{"formula": "monoclinic KInP2S7", "sg": "#5", "case": "P = 0.5 GPa", "xc": "HSE06", "calculated band gap [eV]": 3.23}
{"formula": "trigonal CaMg5As4", "sg": "#164", "xc": "HSE06", "calculated band gap [eV]": 1.68}
{"formula": "cubic NbMn2Ga", "sg": "#225", "case": "(001)-layered antiferromagnetic order", "xc": "HSE12", "calculated band gap [eV]": 0.00}
{"formula": "ThCr2Si2-type SmCo2P2", "case": "-1.6% [001] uniaxial strain", "xc": "PBEsol", "calculated band gap [eV]": 0.00}
{"formula": "rhombohedral Ta6C3N", "sg": "#146", "xc": "HSE06", "calculated band gap [eV]": 0.00}
{"formula": "monoclinic C7H8N4S", "sg": "#4", "case": "(001)-plane biaxial strain: -3%", "xc": "r²SCAN+D3(BJ)", "calculated band gap [eV]": 2.74}
{"formula": "Rh3In4", "sg": "R-3m", "xc": "HSEsol", "calculated band gap [eV]": 0.00}
{"formula": "orthorhombic CsKMg2BiSb", "sg": "#39", "xc": "HSE06", "calculated band gap [eV]": 1.25}
{"formula": "monoclinic MnTaSe3", "sg": "#11", "xc": "rMS-RPBEl", "calculated band gap [eV]": 0.00}
{"formula": "C8H22N2O20", "sg": "P-1", "case": "at 3 GPa", "xc": "HSE06+D3(BJ)", "calculated band gap [eV]": 4.76, "lab value": "C8H22N2O20 (P-1) at ambient pressure: optical gap 4.01 eV"}
{"formula": "monoclinic Sc2In2P3F3", "sg": "#5", "case": "+3% [010] uniaxial strain", "xc": "GW (G0W0 from PBE)", "calculated band gap [eV]": 1.29}
{"formula": "rhombohedral Nb4W2CoAg", "sg": "#166", "xc": "r2SCAN", "calculated band gap [eV]": 0.00}
{"formula": "monoclinic LaAuO2", "sg": "#13", "xc": "HSE06", "calculated band gap [eV]": 2.11}
{"formula": "MgCd3Zr4Bi4", "sg": "Amm2", "xc": "r²SCAN-L", "calculated band gap [eV]": 0.00}
{"formula": "tetragonal FePt6Ni", "sg": "#123", "case": "(001)-plane biaxial strain: +1%", "xc": "PBEsol+SOC", "calculated band gap [eV]": 0.00}
{"formula": "monoclinic Ca2GeS4", "sg": "#11", "case": "+2.4% [001] uniaxial strain", "xc": "vdW-DF-cx", "calculated band gap [eV]": 2.11}
{"formula": "triclinic C13H12N2O2", "sg": "#2", "case": "P = 1 GPa", "xc": "DSH", "calculated band gap [eV]": 5.14}
{"formula": "monoclinic Te2O2SeS", "sg": "#6", "xc": "r2SCAN", "calculated band gap [eV]": 1.77}
{"formula": "tetragonal Fe7Rh3PdNi3", "sg": "#99", "case": "constrained to the Fe7Co3PdNi3 lattice", "xc": "r2SCAN", "remark": "doubtful: it relaxed to a cell whose proportions differ from the given one's by over 8%", "calculated band gap [eV]": 0.00}
{"formula": "tetragonal MnPd", "sg": "#123", "xc": "HSE06", "calculated band gap [eV]": 0.00}
{"formula": "tetragonal HCl", "sg": "#107", "case": "P = 1.5 GPa", "xc": "DD-RSH-CAM", "calculated band gap [eV]": 8.75}
{"formula": "orthorhombic ZnPb3S3Se", "sg": "#47", "xc": "TASK", "calculated band gap [eV]": 0.24}
{"formula": "orthorhombic Ti4NbW3Cu4", "sg": "#42", "xc": "HSE12s", "calculated band gap [eV]": 0.00}
{"formula": "tetragonal ordered Mg0.6Hg0.4Se", "sg": "#119", "case": "(001)-plane biaxial strain: +1.5%", "xc": "LAK", "calculated band gap [eV]": 1.20}